{"formula": "ordered Mg₀.₅Zn₀.₅Se", "sg": "#156", "case": "(0001) biaxial strain, ε = +1.6%", "xc": "HSE06@PBE", "calculated smallest direct gap [eV]": 2.487}
{"formula": "CoAs (cobalt monoarsenide)", "sg": "#62", "case": "(001) biaxial strain, ε = +1.5%", "xc": "SevenNet-l3i5 (machine-learned potential)", "energy relative to the unstrained cell [meV/atom]": 3.358, "mean in-plane stress, positive in tension [GPa]": 2.675}
{"formula": "Fe₂CoNi", "sg": "#123", "case": "(001) biaxial strain, ε = +1%", "xc": "DFT-PBEsol", "strain normal to the (001) plane [%]": -1.390}
{"formula": "C14 TiFe₂", "case": "+3.6% [0001] uniaxial strain", "xc": "DFT-PBE", "remark": "doubtful", "calculated band gap [eV]": 0.00}
{"formula": "KLiTe", "sg": "#129", "xc": "rev-vdW-DF2", "mean electron effective mass [m_e]": 0.21}
{"formula": "NaBeAs", "sg": "#194", "xc": "DFT-PBE", "lattice constant a [Å]": 3.834, "lattice constant c [Å]": 9.015, "density [g/cm³]": 3.095, "mean distance to the nearest neighbour [Å]": 2.529, "measured": "a = 3.82, c = 8.948 Å (diffraction), density 3.16 g/cm³ (Ni2In type, directly measured density)"}
{"formula": "GaBAsSb", "sg": "R3m", "xc": "DFT-PBE", "hole mass (harmonic mean over directions) [m_e]": 0.130, "shear modulus (Hill average) [GPa]": 55.37, "Young's modulus (Hill average) [GPa]": 133.0, "elastic constant C11 [GPa]": 155.4, "elastic constant C12 [GPa]": 35.45}
{"formula": "ordered ZnSe₀.₅Te₀.₅", "sg": "#156", "case": "[11-20]–[1-100] shear strain: +3%", "xc": "Stillinger-Weber (force field)", "remark": "without LO-TO splitting", "highest zone-center phonon frequency [cm-1]": 315}
{"formula": "Pt6BiSb", "sg": "I4mm", "xc": "PET-OMAD-S (machine-learned potential)", "bulk modulus [GPa]": 168}
{"formula": "rocksalt silver(I) chloride", "xc": "DFT (LDA)", "mean electronic relative permittivity": 5.859, "measured": "electronic permittivity 4.01 (NaCl type)"}
{"formula": "Fe₂Si (diiron silicide)", "sg": "#194", "xc": "DFT-PBE", "calculated band gap [eV]": 0.00}
{"formula": "WGeSi", "sg": "#8", "xc": "DFT-r2SCAN", "density of states within about 0.4 eV of the Fermi level [states/eV per atom]": 0.151}